LaRu2As2 (I4/mmm): theory against experiment

Lattice constant c: calculated: DFT-PBE 10.86 Å; DFT-r2SCAN 10.96 Å; DFT-PBEsol 10.51 Å | expt.: 10.59 Å (polycrystal); 10.59 Å (295 K, powder X-ray diffraction)
Band gap: calculated: PW91 0.00 eV; WC+SOC 0.00 eV; WC 0.00 eV; r2SCAN+rVV10 0.00 eV; DFT-HSE06 0.00 eV; optB88-vdW 0.00 eV; LDA+SOC 0.00 eV; DFT-PBEsol 0.00 eV; rMS-RPBEl 0.00 eV; r2SCAN+SOC 0.00 eV; BEEF-vdW 0.00 eV; DFT (LDA) 0.00 eV; DFT-r2SCAN 0.00 eV; DFT-PBE 0.00 eV | expt.: 0 eV (a metal, no gap)
Superconducting temperature: calculated: r2SCAN, by McMillan's formula 6.1 K; DFT-r2SCAN 6.2 K; isotropic Eliashberg theory in r2SCAN 6.2 K; r2SCAN, by Allen and Dynes formula 6.8 K; anisotropic Eliashberg theory in r2SCAN 6.9 K | expt.: 7 K (the onset of the transition, by magnetic susceptibility, on a polycrystal)
Lattice constant a: calculated: DFT-r2SCAN 4.174 Å; DFT-PBEsol 4.171 Å; DFT-PBE 4.205 Å | expt.: 4.182 Å (295 K, powder X-ray diffraction); 4.183 Å (polycrystal)